Simulation summary

Compound, Space group, System, Method, Remark, Theoretical bandgap [eV], measured
6H-ZnS, #186, started as P63mc, GGA-PBE, -, 2.04, band gap 3.84 eV (6H)
CoBa2Si2O7, #113, spins ferromagnetic, r²SCAN, -, 1.91, -
AlGaNSb, #26, on the lattice of GaAlNAs, r²SCAN, -, 0.00, -
In3GaAs4, P-43m, "+1.6% uniaxial strain along [111], other dimensions held", HSE, -, 0.20, "unstrained In0.75Ga0.25As (alloy, F-43m): band gap 0.57 eV (12 K, band-to-band photoluminescence peak)"
SnBrI, -, two-dimensional crystal, revPBE, -, 2.27, -
Sn4ZnMgO10, #38, -2% biaxial strain in the (001) plane, r²SCAN, -, 2.09, -
ZnAl2O4 spinel, Fd-3m, -, GLLB-SC, -, 6.46, -
SnZnO2, P21/m, -, LDA, -, 0.92, -
ScGaO3, #148, on the lattice of GaAlO3, SCAN, -, 5.47, -
Al4ZnMgO8, #216, -, HSE06@PBE, -, 6.37, -
Al2YN3, #15, -, mBJ, -, 2.55, -
BiSbTe3, Cc, -, PBE0, -, 1.20, -
NiY6I10, #2, +1.5% uniaxial strain along [001], GGA-PBEsol, -, 0.32, -
SnSi4, #166, -, HSE03, "doubtful: the step to a band edge, which was taken from another method's bands, may not hold here", 0.52, -
WS3, #64, -, HSE, -, 1.52, -
In2Ga5AlN8, Cm, +3% biaxial strain in the (100) plane, HSE06@PBE, -, 2.21, -
Al4CdMgO8, #216, -, HSE06@PBE, -, 5.29, -
Hg2SSe, #156, -2.4% biaxial strain in the (0001) plane, HSE, -, 0.00, -
Cr2F5, #15, -2.25% uniaxial strain along [010], HSEsol, -, 2.09, -
GaAlO3, R-3, -, optB86b-vdW, -, 4.18, "GaAlO3 (alloy, R-3c): band gap 6.45 eV (film, XPS energy-loss onset)"
NaCl-type CdS, -, started as Pmmn, HSE, -, 1.23, CdS (P63mc): band gap 2.5 eV
LaYSc2O6, Cm, +1.5% uniaxial strain along [100], r²SCAN, -, 3.81, -
HfSi4C3Ge2, #119, -, GGA-PBEsol, -, 0.00, -
Mg2GeSiN4, #82, at 2.5 GPa, GW (G₀W₀@PBE), -, 4.85, -
InAl2Sc3N6, #157, -, rev-vdW-DF2, -, 2.05, -
Co3Ir, #187, -, revTPSS, -, 0.00, -
Al3InSb4, #25, "-2.25% biaxial strain in the (100) plane, other dimensions held", GGA-PBE, -, 0.80, -
Mg2PbZn3Te6, P3m1, -, HSE06@PBE, -, 1.60, -
h-MgO, #194, started as wurtzite, HSE06@PBE, -, 5.20, MgO (Fm-3m): band gap 7.8 eV (direct)
Ta2ZnO6, #12, at 15 GPa, PBE0@PBE, -, 6.33, Ta2ZnO6 (Pbcn) at ambient pressure: band gap 4.36 eV
BaMgF2Cl2, Cm, -, GGA-PBE, -, 5.26, -
ScLa3Ge3, #187, at 3 GPa, GGA-PBE, -, 0.00, -